First-principles data

cadmium oxyorthosilicate (Cd₃SiO₅) in P4/nmm by DFT (PBEsol) → mean atomic volume 13.0 Å^3/atom
rhombohedral elemental antimony in R3̄m by DFT (PBE) → mean atomic volume 31.8 Å^3/atom; vs measured: volume 30.20 Å³/atom (diffraction)
NaLuMn6O8 in R3 by PBE+U → mean atomic volume 12.2 Å^3/atom
L12 NiAu₃ by AM05 → mean atomic volume 15.3 Å^3/atom
HfAl in P-6m2, +2% uniaxial strain along [1-100] by DFT (PBEsol) → mean atomic volume 19.2 Å^3/atom
B20 manganese silicide in P2₁3, -1.6% uniaxial strain along [111] by MACE-MPA-0 (machine-learned potential) → mean atomic volume 11.7 Å^3/atom; vs measured: unstrained MnSi (P213): volume 11.82 Å³/atom (diffraction)
ordered HgS₀.₈Se₀.₂ in R3m by DFT (PBEsol) → mean atomic volume 26.2 Å^3/atom
SnSSe in R3m, +1.6% uniaxial strain along [1-100] by DFT (PBE) → mean atomic volume 27.0 Å^3/atom
B₂NAs in P4̄m2, -0.5% uniaxial strain along [001] by DFT (PBE) → mean atomic volume 9.6 Å^3/atom
cuprous chloride (CuCl) in I4₁/amd by MACE-MPA-0 (machine-learned potential) → mean atomic volume 25.1 Å^3/atom; vs measured: CuCl (P63mc): volume 21.25 Å³/atom (diffraction)
Ag₃Cu₃Sn₂ in Pm by DFT (PBEsol) → mean atomic volume 16.1 Å^3/atom
silver chromium diselenide (AgCrSe₂) in R3m by PET-OMat-S (machine-learned potential) → mean atomic volume 21.6 Å^3/atom; vs measured: volume 20.66 Å³/atom (4 K, diffraction)
LaAlO3 in P3m1 by r2SCAN meta-GGA → mean atomic volume 13.5 Å^3/atom; vs measured: LaAlO3 (Pm-3m): volume 11.08 Å³/atom (diffraction)
cubic PbTiO3 in Pm-3m, started as Pmmm by SCAN → mean atomic volume 12.2 Å^3/atom; vs measured: PbTiO3 (P4mm): volume 12.62 Å³/atom (298 K, diffraction)
HfNb in R3̄m by DFT (PBEsol) → mean atomic volume 19.7 Å^3/atom
Sn₆C₅ in C2/m by DFT (PBEsol) → mean atomic volume 15.1 Å^3/atom
NaCl-type yttrium monoarsenide by PET-OMat-S (machine-learned potential) → mean atomic volume 24.8 Å^3/atom; vs measured: volume 24.21 Å³/atom (diffraction)
Pt₂CoIrSi₈ in R3m by PET-OMat-S (machine-learned potential) → mean atomic volume 15.3 Å^3/atom
TiMo₂ in Fmmm, +0.5% biaxial strain in the (010) plane by DFT (PBE) → mean atomic volume 16.1 Å^3/atom
CdZrO₂Br₂ in P4mm, at 1 GPa by DFT-LDA → mean atomic volume 17.5 Å^3/atom
LiSbS₂ in C2/c by DFT (PBEsol) → mean atomic volume 19.7 Å^3/atom
Sr₂HfSnSe₆ in P4/mmm, at 2.5 GPa by PET-MAD-S 1.6 (machine-learned potential) → mean atomic volume 27.3 Å^3/atom
HfV₂H₄ in I4₁/a, -1.5% biaxial strain in the (001) plane by DFT (PBE) → mean atomic volume 8.1 Å^3/atom
tetragonal Mo5Si3 in I4/mcm by AM05 → mean atomic volume 14.0 Å^3/atom; vs measured: volume 14.17 Å³/atom (diffraction)